orthorhombic Li5PS4Cl2 in Amm2, +1% (001) biaxial strain / DFT-PBEsol / theoretical band gap 2.62 eV
rhombohedral Co9MoTa2 in R-3m / PET-OMat-S (machine-learned potential) / bulk modulus 223 GPa
cubic BaF2 in Fm-3m / SevenNet-0 (machine-learned potential) / Hill shear modulus 26.28 GPa / E_VRH 69.12 GPa / C11 97.13 GPa / C12 44.85 GPa / C44 26.38 GPa / ν_VRH 0.315; vs observed: shear modulus 25 GPa, Young's modulus 65.8 GPa, C11 90.4 GPa (fluorite, single crystal), C12 40.02 GPa (cubic, single crystal, 298 K), C44 25.7 GPa (single crystal, 298 K), Poisson's ratio 0.31 (cubic, 293 K, polycrystal average from single-crystal data)
NaCl-type SrS / DFT-PBEsol (remark: without LO-TO splitting) / highest phonon wavenumber at q = 0 (without LO–TO splitting) 185 1/cm; vs observed: zone-centre TO phonon 185 cm⁻¹
In3PAsSb in P3m1 / DFT-PBEsol / lattice constant a 4.347 Å / unit-cell edge length c 21.33 Å / ρ_calc 5.444 g/cc / mean nearest-neighbour (NN) spacing 2.628 Å / d_min(In–first shell) 2.547 Å / maximum first-shell bond length around indium 2.823 Å
wurtzite GaP in P6_3mc / hybrid DFT (HSE06) / theoretical band gap 2.21 eV; vs observed: GaP (P63mc): band gap 2.19 eV (nanostructure, film, 10 K, photoluminescence excitation)
InSb-I, +1% [110] uniaxial strain / MACE-MPA-0 (machine-learned potential) / ΔE vs. the undeformed cell 0.505 meV atom⁻¹ / uniaxial stress σ (positive in tension) 0.446 GPa
tetragonal SnHfO4 in I4_1/a, under an applied pressure of 8 GPa / DFT (r2SCAN) / cell volume per atom 10.8 Å3/atom
cubic SnCs2Cl6 in Fm-3m, under an applied pressure of 1 GPa / RPBE (remark: doubtful) / hole effective mass mh* harmonically averaged over directions 1.533 mₑ
IrNi3Ge4 in P21/m / DFT-PBE / average distance from the Ir site to its 10 nearest neighbors 2.652 Å
Al4NSb3 in Cmmm / DFT-PBEsol (remark: doubtful: it relaxed to a cell whose proportions differ from the given one's by over 8%) / cell volume per atom 18.7 Å3/atom
Fe2AsBr in P-6m2 / DFT-PBEsol / cell volume per atom 16.6 Å3/atom
scheelite-type ReNaO4 / DFT-PBEsol / ρ_calc 5.424 g/cc / mean nearest-neighbour (NN) spacing 1.875 Å / lattice constant a 5.382 Å / unit-cell edge length c 11.55 Å / average distance from the Na site to its 8 nearest neighbors 2.562 Å; vs observed: density 5.39 g/cm³, a = 5.362, c = 11.718 Å (scheelite)
trigonal ScInN2 in P3m1, -1% (0001) biaxial strain / DFT-PBEsol / εzz (z normal to the (0001) plane) 1.283 %
hexagonal ZnMgGeSb2 in P-6m2, under an applied pressure of 1.5 GPa / LAK / density of states within about 0.2 eV of the Fermi energy 0.334 states/eV per atom
hexagonal ReTiTe4 in P-6m2, under an applied pressure of 0.5 GPa / HSEsol / theoretical band gap 0.00 eV